Computed values

Formula; Symmetry; System; experiment; Method; Remark; Highest phonon wavenumber at q = 0 (without LO–TO splitting) [1/cm]
SrMg2Bi2; I4/mmm, no. 139; +2% equibiaxial strain in (001); -; DFT-PBEsol; without LO-TO splitting; 231
Zn2TiO4; Imma; -; Zn2TiO4 (alloy, Fd-3m): highest zone-centre phonon = 721 cm⁻¹ (295 K, polarized Raman); DFT-PBEsol; without LO-TO splitting; 672
Mo3PtSe8; R-3, no. 148; -; -; DFT-r2SCAN; without LO-TO splitting; 223
YCo4Ga; F-43m, no. 216; -; -; PET-OMat-S (machine-learned potential); without LO-TO splitting; 298
ordered RbCd0.5Hg0.5Sb; P-6m2, no. 187; -; -; DFT-r2SCAN; without LO-TO splitting; 160
germanium(II) oxide; Pmn21, no. 31; -; -; optB88-vdW; without LO-TO splitting; 563
ordered Na0.5Li0.5AlTe2; I-4, no. 82; -; -; DFT-r2SCAN; without LO-TO splitting; 324
beryllium sulphide; P42/mnm, no. 136; -; -; DFT-PBEsol; without LO-TO splitting; 630
V9Ti2Re; Cmmm; +1% biaxial strain in the (010) plane; -; DFT-r2SCAN; without LO-TO splitting; 272
FeTaF6; Fm-3m, no. 225; -; -; CHGNet 0.3.0 (machine-learned potential); without LO-TO splitting; 548
Ti2PtNiAl2; P-6m2, no. 187; -; -; PET-OMat-S (machine-learned potential); without LO-TO splitting; 350
Y2CN2O2; P63/mmc, no. 194; -; -; DFT-r2SCAN; without LO-TO splitting; 2230
Nb2Mn3Sn; R-3m; -; -; MACE-MPA-0 (machine-learned potential); without LO-TO splitting; 332
CoAuBi3; P21/m; -1% biaxial strain in the (001) plane; -; DFT-PBEsol; without LO-TO splitting; 244
tetraiodosilane; I-42m, no. 121; -; -; rVV10; without LO-TO splitting; 360
ordered Cd0.5Zn0.5S0.5Se0.5; P3m1, no. 156; -2.4% equibiaxial strain in (0001); -; PET-MAD-S 1.6 (machine-learned potential); without LO-TO splitting; 343
magnesium silicon arsenide; Cm, no. 8; -; -; PET-MAD-S 1.6 (machine-learned potential); without LO-TO splitting; 428
Rh3IrAl4; P4/mmm; -; -; DFT-HSE06; without LO-TO splitting; 441
3R-MoS2; R3m; at 2 GPa; MoS2 (P63/mmc) at ambient pressure: highest zone-centre phonon = 470 cm⁻¹ (300 K, infrared reflectivity); DFT (LDA); without LO-TO splitting; 472
Na2CuAsS4; I-42m, no. 121; -; -; MACE-MPA-0 (machine-learned potential); without LO-TO splitting; 327
PbSi4C; Imm2, no. 44; uniaxially strained by -1.2% along [010]; -; PET-OMat-S (machine-learned potential); without LO-TO splitting; 567
Cs2KRbAu2P2; Pm; at 2 GPa; -; SevenNet-l3i5 (machine-learned potential); without LO-TO splitting; 311
TaAu; Cmcm, no. 63; lattice parameters set to TaPt values; -; DFT-PBEsol; without LO-TO splitting; 200
Ru2Al3; P-3m1, no. 164; -; -; DFT-HSE06; without LO-TO splitting; 368
BaCa2Sb2; P-3m1, no. 164; -; -; PET-MAD-S 1.6+D3(BJ) (machine-learned potential); without LO-TO splitting; 191
PtZn2Si; P63/mmc, no. 194; -; -; PET-OMat-S (machine-learned potential); without LO-TO splitting; 330
Sr2Cu3Ge; R-3m; on the lattice of Sr2Pd3Ge; -; MACE-MPA-0 (machine-learned potential); without LO-TO splitting; 141
ordered Sn0.5Ge0.25Si0.25; P3m1, no. 156; -; -; PET-OMAD-S (machine-learned potential); without LO-TO splitting; 320
AgSbSe3; Cmcm, no. 63; -; -; DFT-r2SCAN; without LO-TO splitting; 254
K2CuIrH6; P-3m1, no. 164; +1% equibiaxial strain in (0001); -; PBEsol+SOC; without LO-TO splitting; 1940
AgIn2AsS2; I-4m2, no. 119; -; -; PBEsol+D3; without LO-TO splitting; 303
WC-type niobium mononitride; -; -3% axial strain along [11-20] at fixed cross-section; -; DFT-r2SCAN; without LO-TO splitting; 561